Computed values

Crystal; Space group; Case; Functional; Remark; Result; lab value
SnPb2Sb2Te6; #160; -; DFT (r2SCAN); doubtful: it includes the strain energy of another functional's geometry; heat of formation -0.25 eV atom⁻¹; -
Ga3PAs2; #156; P3m1 order with 33% unlike pairs; GFN1-xTB (tight binding); -; total energy minus that of the P3m1 configuration in which 17% of pairs are unlike -3.123 meV atom⁻¹; -
Ag4InBi; #187; -; DFT (r2SCAN); -; cell volume per atom 21.1 Å³ per atom; -
GeSb2Se2Te2; #119; -; DFT (r2SCAN); -; cell volume per atom 28.5 Å³ per atom; -
Si2GeSn; #160; +2.4% uniaxial strain along [1-100]; DFT (r2SCAN); "doubtful: differences from other cells or methods may come from unequal k-meshes, smearings or other settings; without LO-TO splitting"; ω_max(Γ) 385 cm⁻¹; -
wurtzite CdS; -; -2% uniaxial strain along [11-20]; PET-MAD-S 1.6 (machine-learned potential); -; "strain energy per atom 1.546 meV atom⁻¹; uniaxial stress (+ tensile, − compressive) -0.954 GPa"; -
BaAl2HfO6; #121; -; DFT (PBEsol); -; hole effective mass mh* harmonically averaged over directions 0.969 m0; -
Sc2SeTe2; -; sheet; DFT (PBE); -; VBM depth below vacuum 5.31 eV; -
chalcopyrite AgGaSe2; -; -; PET-OMAD-S (machine-learned potential); -; cell volume per atom 24.3 Å³ per atom; volume = 24.42 Å³/atom (diffraction)
InTaO4; #13; on the lattice of GdTaO4; CHGNet 0.3.0 (machine-learned potential); without LO-TO splitting; ω_max(Γ) 702 cm⁻¹; unstrained InTaO4 (P2/c): highest zone-centre phonon = 829 cm⁻¹ (powder, Raman scattering)
monoclinic Na2CO3; -; -; DFT (PBE); -; "shortest C–X distance (X in the first shell) 1.301 angstrom; distance from carbon to the furthest atom in its first coordination sphere 1.302 angstrom"; -
Na2CeYSe4; C2/m; -; hybrid DFT (HSE06); -; magnetization M 0.12 μ_B/atom; -
AuCu3-type ThSn3; #221; -1% biaxial strain in the (001) plane; PET-MAD-S 1.6 (machine-learned potential); -; lowest ω_opt(Γ) (< 0 if imaginary) 60.92 cm⁻¹; -
AgHgAsS3; #9; -; DFT (r2SCAN); -; "length of lattice vector a 6.697 angstrom; cell length b 11.35 angstrom; unit-cell parameter c 7.845 angstrom; ρ_calc 5.849 g/cc; avg. NN distance rNN 2.344 angstrom; conventional unit cell angle β 114.0 degrees"; a = 6.643, c = 7.732 Å (X-ray diffraction, on the paper's own axes), density = 6.11 g/cm³ (laffittite)
Hf3ZrN4; Pm-3m; -; DFT (PBEsol); -; B0 288 GPa; -
Zr2NbAl9; C2/m; on the lattice of Ti2NbAl9; DFT (r2SCAN); -; N(E) within ~0.4 eV of EF 0.276 states/eV per atom; -
PtSSe; -; two-dimensional structure; DFT (PBE); -; mean in-plane stiffness (2D Young's modulus) 74.02 N/m; -
K2AuF4; #12; -; DFT (PBE); -; cell volume per atom 18.5 Å³ per atom; -
Sc2O3; #167; -; RPBE; doubtful; hole effective mass mh* harmonically averaged over directions 1.579 m0; -
V2SSeTe2; P3m1; on the lattice of Mo2SSeTe2; PBE+D3(BJ); -; "N(E) within ~0.2 eV of EF 0.685 states/eV per atom; spin polarization ratio near the Fermi energy -39.23 %; largest local magnetic moment (spin contribution) 0.863 μB"; -
LiAuTaCl6; #146; at 0.5 GPa; rev-vdW-DF2; -; N(E) within ~0.2 eV of EF 0.630 states/eV per atom; -
SrNi2Ge2; #139; at 9 GPa; DFT (PBE); -; theoretical electronic band gap 0.00 eV; SrNi2Ge2 (ThCr2Si2 type, I4/mmm) at ambient pressure: band gap = 0 eV (a metal, no gap)
α-Zn3P2; -; -1% uniaxial strain along [110]; DFT (PBE); -; "length of lattice vector a 8.098 angstrom; unit-cell parameter c 11.47 angstrom; ρ_calc 4.560 g/cc; avg. NN distance rNN 2.365 angstrom; shortest Zn–X distance (X in the first shell) 2.337 angstrom; distance from zinc to the furthest atom in its first coordination sphere 2.620 angstrom"; "unstrained Zn3P2 (P42/nmc): density = 4.485 g/cm³ (300 K, pycnometry); unstrained Zn3P2 (tetragonal, P42/nmc): a = 8.1, c = 11.45 Å"
TiWCN; R3m; -; DFT (PBE); -; heat of formation -0.68 eV atom⁻¹; -